* Hf3Zr3AuSn [R3, rhombohedral]: HSE theoretical band gap E_g 0.00 eV
* TiV2Au [F-43m, cubic], lattice parameters set to TiV2Ir values: rSCAN theoretical band gap E_g 0.00 eV
* SnO (tin monoxide) [Pca21, orthorhombic]: rVV10 theoretical band gap E_g 1.67 eV; vs experiment: SnO (P4/nmm): band gap = 0.7 eV
* BaZrAsPO8 [Cm], -1.6% biaxial strain in the (001) plane: HSE theoretical band gap E_g 6.00 eV
* Ga3AlAs3Sb [R3m, rhombohedral], +1.2% [0001]/[1-100] shear strain: DFT-LDA theoretical band gap E_g 0.00 eV
* Bi4SOSe2Cl4 [Cm]: HSE06+D3(BJ) theoretical band gap E_g 2.09 eV
* PbSi4C5 [I-4, tetragonal]: GGA-PBEsol theoretical band gap E_g 1.84 eV
* LaAuS2 [P21/m, monoclinic]: HSE theoretical band gap E_g 2.28 eV
* Rb3InP2 [Ibam]: r²SCAN+D4+SOC theoretical band gap E_g 0.97 eV
* LuAlTa2O8 [P2/m]: HSE theoretical band gap E_g 3.95 eV
* Mg2ZnO3 [P4/nmm, tetragonal], +1.5% axial strain in the [100] direction: AM05 theoretical band gap E_g 2.43 eV
* luzonite-type InGa3N4, under uniaxial strain of +2% in the [110] direction, other dimensions fixed: HSE theoretical band gap E_g 1.98 eV; vs experiment: InGa3N4 (alloy, P63mc): band gap = 2.55 eV (film, 105 nm, 295 K, optical transmission)
* InAlPSb [Pmc21, orthorhombic]: HSE theoretical band gap E_g 1.25 eV
* Au3Ga2B [Pmm2]: HSE theoretical band gap E_g 0.00 eV
* LiCa2AlO4 [I-42m, tetragonal]: DD-r²SCANH theoretical band gap E_g 6.76 eV
* Sc2Se2O6ClF [Pm, monoclinic]: HSEsol theoretical band gap E_g 5.55 eV
* Na2TlPSe4 [I-42m]: HSE12s theoretical band gap E_g 2.77 eV
* Sc2AlN3 [Immm, orthorhombic], -1.5% axial strain in the [001] direction: M05-2X theoretical band gap E_g 4.46 eV
* LaIn2BiTe4 [P2/m, monoclinic], under biaxial strain of +1.2% in the (001) plane: HISS (remark: doubtful: the gap is so narrow that the bands may be crossed or inverted) theoretical band gap E_g 0.12 eV
* Ti2Ag [I4/mmm]: r²SCAN+SOC theoretical band gap E_g 0.00 eV
* MgCd3S2Se2 [R3m]: HSE theoretical band gap E_g 0.94 eV
* rock-salt ZnO [Fm-3m], +1.5% uniaxial strain along [001]: r²SCAN theoretical band gap E_g 1.43 eV; vs experiment: unstrained ZnO (phase not stated): band gap = 3.4 eV (Zn-excess phosphor)
* Pb2Zn2SSe3 [Pm, monoclinic]: DFT-LDA theoretical band gap E_g 0.00 eV
* L21 FeCo2Sn: HSE theoretical band gap E_g 0.00 eV
* SnBi4Se7 [P-3m1, trigonal]: r²SCAN+rVV10 theoretical band gap E_g 0.55 eV
* HgTe [P3221], -2% biaxial strain in the (11-20) plane: GLLB-SC theoretical band gap E_g 1.06 eV; vs experiment: unstrained HgTe (F-43m): band gap = 0.0 eV (300 K)
* Al6PAs2Sb3 [P3m1, trigonal], under biaxial strain of +1.5% in the (0001) plane: GGA-PBEsol theoretical band gap E_g 0.19 eV
* CdAlSbSe [R3m], -3% biaxial strain in the (0001) plane, other dimensions held: PBEsol+D3(BJ) theoretical band gap E_g 0.50 eV
* MgZnO2 [I-42d, tetragonal]: HSE theoretical band gap E_g 3.75 eV; vs experiment: Mg0.5Zn0.5O (alloy): band gap = 4.5 eV (film, metastable solid solution)
* CuIrSiS4 [Imma, orthorhombic], lattice parameters set to CuIrGeS4 values: optB88-vdW theoretical band gap E_g 1.15 eV
* WHfTiO6 [P1, triclinic]: r²SCANh (remark: doubtful) theoretical band gap E_g 1.54 eV
* 3R-molybdenum diselenide [R3m, rhombohedral], under uniaxial strain of +1.5% in the [11-20] direction, other dimensions fixed: B1WC theoretical band gap E_g 1.56 eV; vs experiment: MoSe2 (R3m): optical gap = 1.54 eV (nanostructure, 1 layer, photoluminescence)